Computed values

FeCa₃N₃ (P6₃/m, #176), +1% (0001) biaxial strain; r2SCAN; theoretical energy gap: 0.0 eV
pyrite-type MgTe2 (Pa-3), -1.5% biaxial strain in the (111) plane; PBEsol; theoretical energy gap: 1.0 eV
ScInO₃ (R32, #155); LDA; theoretical energy gap: 2.8 eV
ordered Sn₀.₀₆₂₅Si₀.₄₃₇₅Ge₀.₅ (Pm, #6); HSE06@PBE (remark: doubtful: the step to a band edge, which was taken from another method's bands, may not hold here); theoretical energy gap: 0.8 eV
VW3 (Cmmm), +2.4% biaxial strain in the (010) plane; PBEsol; theoretical energy gap: 0.0 eV
Ta2B (I4/mcm); r2SCAN; theoretical energy gap: 0.0 eV; vs experiment: band gap = 0 eV (C16 (Al2Cu type), a metal, no gap)
PbTiSr₂O₆ (I4/m, #87); PBE; theoretical energy gap: 1.8 eV
SnCS₄ (C2/m, #12); PBE; theoretical energy gap: 1.3 eV
Ga₃La (Pm-3m, #221); AM05; theoretical energy gap: 0.0 eV
Al₃B₅N₈ (Cm, #8); PBEsol; theoretical energy gap: 3.1 eV
AgHF₂ (R-3m, #166); r2SCAN; theoretical energy gap: 2.0 eV
Ru₃Co₃MoW (P-6m2, #187), P = 5 GPa; LAK; theoretical energy gap: 0.0 eV
AlInMnNi (P4/mmm); PBE; theoretical energy gap: 0.0 eV
zinc-blende GaSb (F-43m, #216), -2.4% strain applied along the [001] axis; GW (G0W0@PBE); theoretical energy gap: 0.9 eV; vs experiment: unstrained GaSb (zincblende, F-43m): band gap = 0.81 eV (4 K)
TiCdSnTe₄ (R3m, #160); LDA; theoretical energy gap: 0.0 eV
OsCrO₆ (P4/mbm, #127); WC; theoretical energy gap: 0.0 eV